Compound; Symmetry; Case; expt.; Method; Remark; Result
Cs₂PtC₂; P-3m1, No. 164; -; volume = 28.71 Å³/atom (diffraction); DFT (PBEsol); -; average volume per atom 28 A^3/atom
rhombohedral Sb₂Se₃; -; 2D sheet, 2 layers; bulk Sb2Se3 (phase not stated): band gap = 1.2 eV (direct, approximate value); PBE+D3; -; theoretical energy band gap 0.4 eV
WMoSe₃Te; P3m1, No. 156; antimony-for-tellurium substitution, 1 in 4; -; PBE+D3(BJ); doubtful; "net magnetic moment of the simulation cell (spin only) 0.418 μB; max. atomic spin moment m_s 0.055 μB"
BaZnF4; Cmc21; (010) surface, 14.6 Å film; -; r2SCAN meta-GGA; -; theoretical smallest valence-to-conduction band gap at the same k-point 5.430 eV
ordered Mg₀.₂₅Cd₀.₇₅O; P3m1, No. 156; -; -; HSE06 hybrid DFT; -; theoretical energy band gap 1.5 eV
Y₂O₃; P-42₁c, No. 114; -; Y2O3 (Ia-3): volume = 14.87 Å³/atom (diffraction); DFT (PBEsol); -; average volume per atom 18 A^3/atom
MgScB₄; Pmmm, No. 47; neutral magnesium vacancy, 24-atom cell; -; DFT (PBEsol); -; "average nearest-neighbor outward relaxation at the defect site 0.005 Å; largest displacement magnitude among host-lattice atoms 0.054 Å"
PtAs₂; P-3m1, No. 164; (10-11) surface plane, 7.8 Å film; -; DFT (PBE); -; WF 4.7 eV
Zn₆S₃SeTe₂; Pmm2, No. 25; neutral lithium interstitial, 24-atom cell; -; DFT (PBEsol); -; "theoretical largest eigenvalue gap in the neighborhood of the Fermi level 0.983 eV; theoretical HOMO-LUMO gap 0.000 eV"
Bi4Sb2Te9; C2/m; -; -; PBE+D3(BJ); -; average volume per atom 33 A^3/atom
Ca₃Ag₃P₂As; P-62m, No. 189; -; -; DFT (PBEsol); -; lowest q = 0 optical phonon frequency ν_opt (minus sign if imaginary) 82.65 cm⁻¹
TiWGe₂Si₂; F222, No. 22; (110) surface plane, 4.1 Å film; -; DFT (PBE); doubtful: it includes the strain energy of another functional's geometry; surface formation energy 1.7 J/m^2
TiSiC₂; P6₃mc, No. 186; phosphorus-for-carbon substitution (next to 1 Si and 3 Ti), 1 in 16; -; MACE-MPA-0 (machine-learned potential); -; substitution energy E_sub 0.7 eV
ordered Ta₀.₅Nb₀.₅Se₄; P422, No. 89; -; -; DFT (PBE); -; average volume per atom 23 A^3/atom
AuCuAl₄; Cmme, No. 67; (110) surface plane, 11.0 Å film; -; r2SCAN meta-GGA; doubtful: it includes the strain energy of another functional's geometry; surface formation energy 0.9 J/m^2
half-Heusler NiMnSb; -; (110) surface plane, 10.3 Å film; -; DFT (PBEsol); -; surface formation energy 1.4 J/m^2